Calculated properties

crystal & space group & system & method & remark & result & measured \\
\hline
Zn₆GaSb & P6̄m2 & - & LDA+SOC & - & density of states within about 0.2 eV of the Fermi energy 0.372 states/eV per atom & - \\
Ba₂ZnBi₂ & Ibam & -3% equibiaxial strain in (010) & PBEsol+D3(BJ) & - & volume 33 Å3/atom & unstrained Ba2ZnBi2 (Ibam): volume = 36.96 Å³/atom (200 K, diffraction) \\
V₃Fe & Fm3̄m & - & SevenNet-0 (machine-learned potential) & without LO-TO splitting & maximum zone-center phonon frequency (no LO-TO splitting) 183 cm-1 & - \\
La₂CuTiO₆ & Fm3̄m & - & RPBE & doubtful: it includes the strain energy of another functional's geometry & E_f -2.6 eV per atom & - \\